How well do first-principles methods describe alpha-KTe?

### Lattice constant a
| source | value | notes |
|---|---|---|
| lab | 9.664 Å | diffraction |
| DFT-PBEsol | 9.493 Å | calculated |
| DFT (r2SCAN) | 9.565 Å | calculated |

### Lattice constant c
| source | value | notes |
|---|---|---|
| lab | 6.478 Å | diffraction |
| DFT (r2SCAN) | 6.538 Å | calculated |
| DFT-PBEsol | 6.382 Å | calculated |

### Volume
| source | value | notes |
|---|---|---|
| lab | 43.66 Å³/atom | diffraction |
| DFT (r2SCAN) | 43.15 Å³/atom | calculated |
| r²SCAN+rVV10 | 41.85 Å³/atom | calculated |
| DFT-PBEsol | 41.51 Å³/atom | calculated |
| PET-OMat-S (machine-learned potential) | 44.16 Å³/atom | calculated |
| optB88-vdW | 42.99 Å³/atom | calculated |
| DFT-PBE | 43.95 Å³/atom | calculated |